{"compound": "YTaO4", "space_group": "Cmc2_1", "system": "at p = 10 GPa", "method": "r2SCAN meta-GGA", "lattice constant a [Å]": 3.827, "lattice constant b [Å]": 14.35, "lattice constant c [Å]": 5.317, "density [g/cm³]": 7.593, "mean distance to the nearest neighbour [Å]": 1.976, "mean distance from the Y site to its 7 nearest neighbours [Å]": 2.359, "measured": "YTaO4 (phase not stated) at ambient pressure: density = 7.5 g/cm³ (Nb-activated phosphor)"}
{"compound": "Ni", "space_group": "Fm-3m", "method": "DFT (PBEsol)", "net moment [μB/atom]": 0.64, "measured": "saturation moment per atom = 0.62 μB (experimental value quoted from the CRC Handbook)"}
{"compound": "WSSe", "space_group": "P3m1", "method": "GFN1-xTB (tight binding)", "mean electron mass [m_e]": 0.57}
{"compound": "BaS2", "space_group": "C2/c", "method": "DFT (PBE)", "shortest distance from Ba to its first shell of neighbours [Å]": 3.173, "longest distance from Ba to its first shell of neighbours [Å]": 3.279}